SnCdPbTe3 (P3m1, no. 156), (11-20)-oriented surface, thickness t = 4.4 Å
functional: DFT (PBEsol)
VBM depth below vacuum: 4.9 eV

ZnTe, (110)-oriented surface, thickness t = 6.6 Å
functional: RPBE+D3(BJ)
remark: doubtful: it includes the strain energy of another functional's geometry
surface energy: 0.7 J/m^2
experiment: surface energy = 0.56 J/m² ((110) face, fracture energy, fracture experiments)

GeSiO4 (Pmn21)
functional: DFT (PBEsol)
a-axis lattice constant: 2.785 Å
b: 8.649 Å
c-axis lattice parameter: 4.301 Å

YGe3 (Cmcm, no. 63), (001)-oriented surface, thickness t = 5.8 Å
functional: DFT (PBEsol)
surface energy: 1.2 J/m^2

wurtzite MgTe (P63mc, no. 186), (10-10)-oriented surface, thickness t = 4.0 Å
functional: DFT (PBE)
calculated Eg^dir: 2.840 eV
experiment: bulk MgTe (β, wurtzite, P63mc): band gap = 3.49 eV (direct)

Ge2SiN4 (P21/m, no. 11)
functional: DFT (PBE)
remark: doubtful
formation energy from the elements: -0.4 eV atom⁻¹

willemite-II Si3N4 (I-43d, no. 220), In incorporated on the Si sublattice (In_Si), x_In = 8.33%
functional: DFT (PBE)
total spin moment per cell: 1 μB
largest on-site spin moment: 0.129 μB

MoSeTe (R3m), sheet, 1 layer
functional: SevenNet-0+D3(BJ) (machine-learned potential)
cleavage energy: 0.6 J/m^2

NbLiO3 (C2/m, no. 12)
functional: revPBE
formation energy from the elements: -2.5 eV atom⁻¹
experiment: NbLiO3 (rhombohedral, R3c): formation enthalpy = -1342 kJ/mol (powder, 298 K, oxide melt solution calorimetry with thermochemical cycle)

WSeTe (P63mc), sheet, 2 layers
functional: DFT-LDA
calculated Eg^dir: 0.730 eV

LaSbTe, (100) film, about 9 Å thick (on the ordered crystal's own axes)
functional: DFT (PBE)
VBM depth below vacuum: 4.3 eV

wurtzite CdSe (P63mc), neutral Cd vacancy, 36-atom cell
functional: DFT (PBEsol)
remark: doubtful
total spin moment per cell: 0.488 μB
largest on-site spin moment: 0.055 μB